| Formula | Symmetry | Case | Method | Volume [Å3/atom] | lab value |
|---|---|---|---|---|---|
| Zn₆Se₂Te₃S | C2 | - | r2SCAN | 21 | - |
| CdBa₂O₃ | Immm | - | PBEsol | 18 | - |
| MoCo | Pmma | - | r2SCAN | 13 | - |
| delafossite silver gallate | R3̄m | - | LDA | 12 | AgGaO2 (Pna21): volume = 13.59 Å³/atom (293 K, diffraction) |
| Mo₂VNb | P4/mmm | - | PBEsol | 15 | - |
| magnesium indium selenide | P4̄2m | - | PBEsol | 28 | - |
| rutile stannic oxide | - | (100) biaxial strain, ε = -2.4% | r²SCAN0 | 12 | unstrained SnO2 (P42/mnm): volume = 11.91 Å³/atom (diffraction) |
| In₃P₂Sb | P3m1 | - | r²SCAN+rVV10+SOC | 28 | - |
| HgRuMo | I4mm | - | LAK | 18 | - |
| CuSrSi | I4₁md | - | PBEsol | 21 | - |
| TiTa₂N₃ | P6₃/mmc | - | r2SCAN | 10 | - |
| PtCoW | Imm2 | - | r2SCAN | 14 | - |